ZnMn3O4 (space group P-1) | r2SCAN+U | E_f -1.86 eV atom⁻¹
K2Cr3As3 (space group Amm2), no spin | r2SCAN | E_f -0.29 eV atom⁻¹
FeNbN2 (space group P63/mmc) | r2SCAN | E_f -0.66 eV atom⁻¹
Ba5Si3 (barium silicide) (space group I4/mcm) | PBE | E_f -0.35 eV atom⁻¹; vs expt.: Ba5Si3 (P4/ncc): formation enthalpy -339.2 kJ/mol, or -0.4394 eV/atom (powder, Knudsen effusion vapour pressures)
MnHfN2 (manganese hafnium nitride) (space group I4_1/amd) | r2SCAN+rVV10 | E_f -1.40 eV atom⁻¹
TlTaSe3 (thallium tantalum selenide) (space group Pnma) | r2SCAN | E_f -0.78 eV atom⁻¹
ScSbO3 (space group R-3) | optB86b-vdW | E_f -2.54 eV atom⁻¹
intermetallic Mg2Ni3Sn (space group P-3m1) | r2SCAN | E_f -0.19 eV atom⁻¹
Na4FeO2F3 (space group R-3m) | r2SCAN+U | E_f -2.46 eV atom⁻¹
LuBO3 (space group Pnma) | PBE | E_f -3.04 eV atom⁻¹
NaPdF3 (space group Cmcm) | PBE | E_f -1.82 eV atom⁻¹
Sm3MnPO3Te (space group P4/nmm) | r2SCAN | E_f -2.77 eV atom⁻¹
NaCu3Te2 (space group R-3m) | HSE06 | E_f -0.40 eV atom⁻¹
intermetallic CeAu2Cd (space group Fm-3m) | r2SCAN | E_f -0.66 eV atom⁻¹
LiAlO2 (lithium aluminum oxide) (space group P6_3mc) | r2SCAN | E_f -2.94 eV atom⁻¹; vs expt.: LiAlO2 (phase not stated): formation enthalpy -284.5 kcal/mol, or -3.084 eV/atom
Sr2FeH6 (strontium iron hydride) (space group Fm-3m) | PBE | E_f -0.51 eV atom⁻¹